hcp Ho (P63/mmc): calculated and measured properties

Bulk modulus: calculated: vdW-DF3-opt2 44.1 GPa; B3LYP 41.7 GPa; r2SCAN0 46.4 GPa; GGA-PBE 42.8 GPa; r2SCAN+rVV10 44.1 GPa; rev-vdW-DF2 43.9 GPa; AM05 43 GPa; GGA-PBEsol 43.5 GPa; optB88-vdW 44.1 GPa; r2SCAN+D4 43.6 GPa; BEEF-vdW 44.7 GPa; LDA 47.6 GPa; r²SCAN 43.2 GPa; BLYP 40.6 GPa | experiment: 40.2 GPa (hexagonal)
Lattice constant c: calculated: HSE06 5.773 Å; optB86b-vdW 5.517 Å; GGA-PBEsol 5.49 Å; GGA-PBE 5.591 Å; vdW-DF3-opt2 5.508 Å; r2SCANh 5.774 Å; AM05 5.512 Å; r²SCAN 5.717 Å; LDA 5.408 Å; LAK 5.859 Å; BLYP 5.637 Å; r2SCAN+D4 5.704 Å; MS2 5.505 Å; revTPSS 5.513 Å | experiment: 5.627 Å (hcp, 298 K); 5.619 Å (hexagonal); 5.631 Å (hcp, 293 K)
Density: calculated: r²SCAN 8.62 g/cm³ | experiment: 8795 kg/m³, or 8.795 g/cm³ (298 K); 8.79 g/cm³ (293 K); 8.8 g/cm³ (hexagonal, 293 K); 8.78 g/cm³ (hexagonal, 298 K)
C44: calculated: optB88-vdW 26.4 GPa; AM05 27.9 GPa; GGA-PBEsol 27.5 GPa; LAK 30.3 GPa; vdW-DF2 25.1 GPa; LDA 25.5 GPa; RPBE 26.6 GPa; r²SCAN 29.3 GPa; revPBE+D3 28.6 GPa; vdW-DF3-opt2 26.9 GPa; BLYP 24.9 GPa; revPBE 26.8 GPa; optB86b-vdW 27.2 GPa; GGA-PBE 27.3 GPa | experiment: 25.9 GPa (hexagonal, single crystal, 298 K); 25.7 GPa (hcp, single crystal, 300 K); 25.92 GPa (α, hcp, single crystal, 300 K, adiabatic); 26.1 GPa (hcp, 300 K)
Young's modulus: calculated: r²SCAN 74.1 GPa; rev-vdW-DF2 67.5 GPa; GGA-PBEsol 68.6 GPa; LDA 70.4 GPa; rVV10 68.8 GPa; r2SCAN+D3 76 GPa; revPBE 68.1 GPa; GGA-PBE 69.4 GPa; revTPSS 72.1 GPa; RPBE 67.3 GPa; r2SCAN+rVV10 75.9 GPa; revPBE+D3 71.2 GPa; OFR2 74 GPa; PBE+D3 69.9 GPa | experiment: 64.8 GPa (CRC handbook value)
Lattice constant a: calculated: GGA-PBE 3.602 Å; PBE+D3 3.548 Å; vdW-DF3-opt2 3.538 Å; r2SCANh 3.58 Å; HSEsol 3.554 Å; LDA 3.454 Å; HSE06 3.599 Å; r²SCAN 3.575 Å; BLYP 3.637 Å; AM05 3.543 Å; GGA-PBEsol 3.53 Å; optB88-vdW 3.556 Å; LAK 3.626 Å; r2SCAN0 3.591 Å | experiment: 3.577 Å (hexagonal); 3.577 Å; 3.58 Å (hcp, 298 K)